Computed values

Ca3C3Se in P-6m2 by r²SCAN → modulus of rigidity (G) 32.3 GPa, elastic modulus 82.8 GPa, Poisson's coefficient ν 0.28, volumetric mass density 2.94 g/cm3, B 63.2 GPa, universal anisotropy index (5G_V/GR + KV/KR − 6) 0.61
SrIr2In5 in Immm by r²SCAN → average Bader volume per Sr atom 21.1 Å3, average Bader volume per Ir atom 27.1 Å3, average Bader volume per In atom 22.4 Å3
Y2AuGe3 in Fmmm by r²SCAN → ε″ (interband, 3 eV) 13, ε″ (interband, 5 eV) 7.6
RbHgSnTe3 in Cmcm by r²SCAN+rVV10 → density of states at the Fermi level with spin-orbit coupling 0.42 per eV per atom
EuPdCuP2 in I-4m2 by r²SCAN → real part ε1 of the complex permittivity for 633 nm light 0.05, dielectric loss factor ε″ at 633 nm wavelength 15
Sr5Sb4 in Cmce by HSE06 → calculated band gap Eg 0.6 eV
Pt3Cu2Zn4 in C2/m by r²SCAN → reflectance at 450 nm 54 %, reflectance at 550 nm 62 %, reflectance at 633 nm 68 %, reflectance at 650 nm 69 %
C22H42 in P-1 by r²SCAN+rVV10 → mean atomic volume 7 A^3/atom; vs lab value: volume = 7.97 Å³/atom (173 K, diffraction)
La2Ag6Al9 in P6/mmm by r²SCAN → ΔHf -0.2 eV atom⁻¹
Y2Ni4Ge3P in P4mm by r²SCAN → modulus of rigidity (G) 64.6 GPa, elastic modulus 167 GPa, Poisson's coefficient ν 0.29, volumetric mass density 7.14 g/cm3, B 135 GPa, universal anisotropy index (5G_V/GR + KV/KR − 6) 0.24
SrCu2AgSb2 in P-3m1 by r²SCAN → Cu–Sb nearest-neighbor distance 2.66 angstrom, Cu–Ag nearest-neighbor distance 2.75 angstrom, Sr–Sb nearest-neighbor distance 3.33 angstrom
AmAtF in P4/nmm by r²SCAN+rVV10 → mean atomic volume 27 A^3/atom
Zr4PdN2 in Cmcm by r²SCAN → ρλ along the worst axis 30.1 ×10⁻¹⁶ Ω m²
WNi6Al in P4/mmm by r²SCAN → ħω_p 2.70 eV, rms band velocity at the Fermi level 1.94 ×10⁵ m/s, electrical resistivity times electron MFP 15.7 ×10⁻¹⁶ Ω m², smallest intraband plasma frequency 2.14 eV, maximum Drude plasma frequency 2.95 eV, ρ0λ along the best axis 12.5 ×10⁻¹⁶ Ω m²
C6H4Cl2CuN2 in P21/c by r²SCAN+rVV10 → n-type DOS effective mass 18 m0, conduction band effective density of states Nc at room temperature 1.9e+21 per cm³, energy offset of the next same-spin conduction band 0.00 eV, effective mass of holes 4.0 m0, hole density-of-states effective mass 6.4 m0, valence band effective density of states Nv at room temperature 4.1e+20 per cm³
Ca2Cu4GeP3 in P-4m2 by r²SCAN → volume-specific absorption cross-section σ_abs/V of a small sphere in H₂O (400–700 nm) 16 μm²/μm³, volume-specific absorption cross-section σ_abs/V of a small sphere in H₂O (700–1350 nm) 6.7 μm²/μm³
Mn3Cr2Ti(PO4)6 in P1 by r²SCAN+U → average electron effective mass 1.90 m0
Sc2AuAs in Cmcm by r²SCAN → arsenic electric field gradient (Vzz) -1.98 ×10²¹ V/m², EFG asymmetry parameter η at the As site 0.18, absolute value of the nuclear quadrupole coupling constant of arsenic 14.9 MHz, highest zero-field quadrupole resonance frequency of the As nuclei 7.47 MHz
Ca2MgCu2 in Immm by r²SCAN → average QTAIM charge of Ca 1.29 e, average QTAIM charge of Mg 0.83 e, average QTAIM charge of Cu -1.71 e
Hf4ZnGaC2 in P-6m2 by r²SCAN → ħω_p 4.29 eV, rms band velocity at the Fermi level 5.66 ×10⁵ m/s, electrical resistivity times electron MFP 15.9 ×10⁻¹⁶ Ω m², smallest intraband plasma frequency 1.97 eV, maximum Drude plasma frequency 5.06 eV, ρ0λ along the best axis 11.6 ×10⁻¹⁶ Ω m²
rhombohedral sodium azide by HSE06 → calculated smallest direct band-gap energy Eg,dir 5.81 eV, calculated band gap in the presence of spin-orbit coupling 5.34 eV
La5Te5S2 in C2/m by r²SCAN+rVV10 → 5d orbital population per La atom (occupied states) 1.9, 4f orbital population per La atom (occupied states) 0.2, lanthanum 4f band centre (filled states only, Fermi level at zero) -2.88 eV, 5s orbital population per Te atom (occupied states) 1.7, tellurium 5s band centre (filled states only, Fermi level at zero) -11.74 eV, 5p orbital population per Te atom (occupied states) 4.5
UH8C14O6 in C2/m by r²SCAN+rVV10 → effective electron mass in the b direction 16 m0, electron effective mass along c 21 m0
β-BaVSi2O7 by r²SCAN+U → average electron effective mass 26.00 m0
SrPu4O12 in C2/m by r²SCAN+U → VBM offset between the two spin channels 0.90 eV, absolute difference between majority- and minority-spin CBM energies 0.70 eV
Rb2PtNp3O12 in R-3m by r²SCAN → valence band effective density of states Nv at room temperature 6.2e+19 per cm³, VB1–VB2 splitting in the spin channel of the VBM 0.04 eV, E_VBM − E_VBM(opposite spin) 0.01 eV
MnRh5In4 in P4/mmm by r²SCAN → μ_Mn 4.04 μ_B
Ba2EuB6O12 in R-3 by r²SCAN → VBM offset between the two spin channels 5.14 eV, absolute difference between majority- and minority-spin CBM energies 0.09 eV
Sr2AmTaO6 in P21/c by r²SCAN → absolute value of the nuclear quadrupole coupling constant of tantalum 329 MHz, highest zero-field quadrupole resonance frequency of the Ta nuclei 67.0 MHz
PtSnTe4 in P2/m by r²SCAN+rVV10 → average Bader volume per Pt atom 21.1 Å3, average Bader volume per Sn atom 21.1 Å3, average Bader volume per Te atom 31.9 Å3
ZrPtAu in Cmcm by r²SCAN → single-crystal elastic constant C44 61.2 GPa, single-crystal elastic constant C55 34.7 GPa, single-crystal elastic constant C66 71.1 GPa
C16H17NO5 in P-1 by r²SCAN+rVV10 → H–N nearest-neighbor distance 1.02 angstrom, C–H nearest-neighbor distance 1.08 angstrom, H–O nearest-neighbor distance 1.12 angstrom, C–O nearest-neighbor distance 1.24 angstrom, C–C nearest-neighbor distance 1.38 angstrom